Computed values

Within OFR2, Hf₄Mn in #87 is found to have a cell volume per atom of 19.2 Å3/atom.
Within DFT (PBEsol), Mo₁₂Al₃Ir in #202 is found to have a cell volume per atom of 15.0 Å3/atom.
Within AM05, W₃Au in #223 (uniaxially strained by -1.6% along [111]) is found to have a cell volume per atom of 15.7 Å3/atom.
MnNi₃ in #139 was studied in DFT (PBEsol), where its cell volume per atom equals 10.8 Å3/atom. Experiment gives MnNi3 (Pm-3m) a volume of 11.60 Å³/atom (diffraction).
C₄H₉NO₄S in #7 was studied in HSE06+D3, where its cell volume per atom equals 9.4 Å3/atom. When it is measured, the volume is 9.66 Å³/atom (133 K, diffraction).
Pb₄CdS₃Se₂ in #160 ((112̄0)-plane biaxial strain: -0.75%) was studied in DFT (PBEsol), where its cell volume per atom equals 25.2 Å3/atom.
Within r²SCAN+rVV10, C5FeS5 in C2/c is found to have a cell volume per atom of 22.5 Å3/atom.
Cs₄RbKAs₂ in #187 was studied in r2SCAN meta-GGA, where its cell volume per atom equals 45.6 Å3/atom.